Computed values

| formula | space group | system | method | remark | net spin moment [Bohr magnetons per atom] | measured |
|---|---|---|---|---|---|---|
| orthorhombic Co₅Cu₃ | Fmm2 | - | PBE | - | 1.0 | - |
| monoclinic H₄CoO₂BrCl | Cm | FM | HSE06 | - | 0.3 | - |
| monoclinic TiV₂NbO₈ | Pm | - | PBEsol | - | 0.2 | - |
| orthorhombic Ag₂MnCoO₃ | P2₁2₁2₁ | - | r2SCAN | - | 0.3 | - |
| fcc Ni | - | - | PBEsol+SOC | - | 0.7 | saturation moment per atom 0.604 μB (fcc) |
| rhombohedral CaMn₄O₈ | R3̄m | +1% (0001) biaxial strain, out-of-plane dimension fixed | PBE | - | 0.8 | - |
| CsCl-type GdMg | - | - | PBEsol | - | 3.8 | net moment 2.5 μB/atom (roughly, the net moment of a canted state, at a low temperature, by magnetisation measurements) |
| Ca2MnFeSi2 | P-4m2 | +6.75% shear strain between [001] and [100] | PBEsol | - | 0.5 | - |
| cubic MnCo₃ | Pm3̄m | - | r2SCAN | doubtful | 2.3 | Co0.75Mn0.25 (alloy, Fm-3m): saturation moment per atom 0.5 μB (magnetisation) |
| Fe7Co5Ni2 | P2/m | - | PBEsol | - | 2.1 | - |
| orthorhombic LaMnSi₂ | Cmcm | (010) plane strained biaxially by -1% | PBE | - | 0.5 | unstrained LaMnSi2 (Cmcm): saturation moment per atom 0.45 μB (powder, 4.2 K, magnetisation extrapolated to infinite field) |
| orthorhombic CaCo₂O₄ | Pnma | - | PBE+U | - | 0.0 | - |
| monoclinic Cs₄V₂S₅ | Cm | - | PBEsol | - | 0.4 | - |
| trigonal Eu₃O₂S | P3̄m1 | - | PBEsol | - | 3.5 | - |
| rhombohedral Sr₂NiAl₆O₁₂ | R3̄ | - | PBE+U | - | 0.1 | - |
| tetragonal Mg₂NiSi₂O₇ | P4̄2₁m | - | r2SCAN | - | 0.0 | - |
| tetragonal MnCoNi₆ | P4/mmm | +1.6% (001) biaxial strain, out-of-plane dimension fixed | LDA | - | 1.1 | - |
| cubic K₂MoCl₆ | Fm3̄m | (111) plane strained biaxially by +2.25% | HSEsol | - | 0.2 | - |
| orthorhombic VTiO₄ | Cmmm | - | PBEsol | - | 0.2 | - |
| HfZr4VN6 | Pm | - | PBEsol | - | 0.1 | - |
| tetragonal Ba₂FeTaO₆ | P4/mmm | ferromagnetic (100) sheets with alternating magnetization | PBE | - | 0.0 | - |
| monoclinic Rb₆FeNiO₅ | Cm | - | PBE+U | - | 0.2 | - |
| trigonal CrVBi₂ | P3̄m1 | (0001) plane strained biaxially by -0.8% | PBE | - | 1.2 | - |
| orthorhombic CsCdCrF₆ | Imma | - | PBE+U | - | 0.0 | - |